Calculated properties

[HSE06] La2Be2O5 (space group C2/c): ΔEf = -3.21 eV per atom
[r²SCAN+rVV10] barite-type BaSeO4: B0 = 56 GPa
[r²SCAN+rVV10] SrZnO2 (space group Pnma): theoretical smallest direct gap = 2.76 eV; vs measured: SrZnO2 (Pnma): band gap 3.95 eV (nanostructure, optical absorption edge)
[strained cells' stresses (r²SCAN+rVV10)] BaCuSiTe3 (space group Pc): longitudinal elastic modulus (AMSET input) = 47 GPa